Computed values

Formula, Symmetry, experiment, Method, Result
orthorhombic Ba₂OF₂, Ibam, -, r2SCAN meta-GGA, volume 22.1 Å³ per atom
trigonal BaCaMg₂Ga₂, P-3m1, -, r2SCAN meta-GGA, colour CIELAB (L*) 75; colour CIELAB (a*) 5; colour CIELAB (b*) -4; colour CIELAB (C*) 6
monoclinic GaPSe₄, P2₁/c, -, r2SCAN+rVV10, mean Bader charge (Ga) 1.07 e; mean Bader charge (P) 0.50 e; mean Bader charge (Se) -0.39 e
hexagonal Zr₆CoSb₂, P-62m, -, r2SCAN meta-GGA, bulk modulus 122 GPa
triclinic CrP₂O₇, P-1, -, r2SCAN+U shifted to the HSE06 gap, refractive index at 589 nm (at 39° from b) 1.67; refractive index at 589 nm (at 6° from a) 1.72; refractive index at 589 nm (at 51° from c) 1.76
triclinic C₈H₈Br₂CdN₂S₂, P-1, -, r2SCAN+rVV10, nearest neighbours (Cd–Br) 2.73 Å
Cu3BrCl3, P63/m, -, r2SCAN+U+rVV10, magnetisation 0.022 T; spin polarisation at Fermi level -15 %
tetragonal Ta₄WGeB₂, I4/mcm, -, r2SCAN meta-GGA, states at the Fermi level 0.22 per eV per atom
LiTl2PaSe4, P2/m, -, HSE06 hybrid DFT, calculated least direct gap 2.04 eV; calculated band gap with spin-orbit coupling 1.28 eV; calculated least direct gap with spin-orbit coupling 1.74 eV
orthorhombic PbTiO₃, Imma, PbTiO3 (P4mm): volume 12.63 Å³/atom (diffraction), r2SCAN meta-GGA, volume 12.2 Å³ per atom
orthorhombic La₂Pt₃P, Fmmm, -, r2SCAN meta-GGA, interband ε2 (0.5 eV) 38; interband ε2 (0.75 eV) 49; interband ε2 (1 eV) 38; interband ε2 (1.25 eV) 34; interband ε2 (1.5 eV) 24; interband ε2 (2 eV) 18
orthorhombic LaCo₅P₂, Immm, -, r2SCAN meta-GGA, mean Bader basin volume (La) 18.7 Å³; mean Bader basin volume (Co) 11.7 Å³; mean Bader basin volume (P) 14.0 Å³
rhombohedral Ti₃VS₆, R-3, -, r2SCAN meta-GGA, resistivity times mean free path along worst axis 107 ×10⁻¹⁶ Ω m²
Cr3Pt12Al, P4/mmm, -, r2SCAN meta-GGA, magnetisation 0.44 T; spin polarisation at Fermi level 49 %
orthorhombic HfAlSi, Cmcm, -, r2SCAN meta-GGA, resistivity times mean free path along worst axis 17.1 ×10⁻¹⁶ Ω m²
tetragonal LiGdCu₂F₈, I422, -, r2SCAN+U, calculated least direct gap 3.79 eV
Ti4FeCu, P4/mmm, -, r2SCAN meta-GGA, reflectance (450 nm) 56 %; reflectance (550 nm) 58 %; reflectance (633 nm) 60 %; reflectance (650 nm) 59 %
trigonal KGaW₂O₈, P-3m1, -, r2SCAN meta-GGA, volume 16.2 Å³ per atom
tetragonal Sc₂ZnGa₈, P4/mmm, -, r2SCAN meta-GGA, permittivity at 633 nm (ε1) -14; permittivity at 633 nm (ε2) 33
La2EuPt3Pb3, Amm2, -, r2SCAN meta-GGA, volume 24.7 Å³ per atom
monoclinic LaFeGeSi, P2₁/m, -, r2SCAN meta-GGA, calculated band gap 0.00 eV
C8H7NO2S, P21/c, -, r2SCAN+rVV10, electron mass (at 6° from a) 3.0 m_e; electron mass (along b) 4.6 m_e; electron mass (at 6° from the normal to the ab plane) 6.0 m_e
triclinic C₁₁H₁₁FN₂OS, P-1, -, HSE06 hybrid DFT, calculated least direct gap 4.18 eV; calculated band gap with spin-orbit coupling 4.13 eV
orthorhombic Pd₈SnGe₂, Immm, -, r2SCAN meta-GGA, unscreened plasma energy of free electrons 4.75 eV; least unscreened plasma energy over polarisations 4.06 eV; plasmonic quality −ε1/ε2 at 633 nm 0.37; sunlight absorbed by an opaque piece 36 %; daylight through a 10 nm film 25 %; width of hyperbolic range 0.00 eV